C10H8N4O2 (P-1): theory against experiment

Volume
- calculated, r²SCAN+rVV10: 9.78 Å³/atom
- lab: 10.26 Å³/atom (293 K, diffraction)